| compound | symmetry | case | functional | volume per atom [Å^3/atom] | experiment |
|---|---|---|---|---|---|
| Er2MgGa2 | P4/mbm | - | r²SCAN | 22.5 | - |
| Ir2B | R-3m | no spin | r²SCAN | 12.0 | - |
| SrGaGe | P63/mmc | - | r²SCAN | 24.9 | - |
| SrTa2Sb2O9 | Fmm2 | - | r²SCAN | 13.9 | - |
| NiGeTeO6 | P42nm | - | r2SCAN+U | 10.3 | - |
| GeSi7 | P-43m | - | r²SCAN | 20.4 | - |
| GaSiO3 | I4_1/a | - | r²SCAN | 15.7 | - |
| Co6GaSn | P4/mmm | - | r²SCAN | 12.2 | - |
| Zn2GaO2N | P6_3mc | - | r2SCAN+rVV10 | 11.5 | - |
| BaBi2O4 | C2/m | - | r²SCAN | 21.5 | - |
| ditungsten trinitride (W2N3) | C2/m | - | r²SCAN | 10.8 | - |
| Nb3Mo5 | Im-3m | - | r²SCAN | 16.4 | - |
| CaGa2Sb2O7 | R32 | - | r²SCAN | 15.9 | - |
| Zn3Se2S | Cc | - | r²SCAN | 21.6 | - |
| cadmium polonide (CdPo) | F-43m | - | r2SCAN+rVV10 | 37.7 | volume 37.01 Å³/atom (diffraction) |
| bismuth platinate (Bi2Pt2O7) | Fd-3m | - | r²SCAN | 12.9 | volume 12.68 Å³/atom (diffraction) |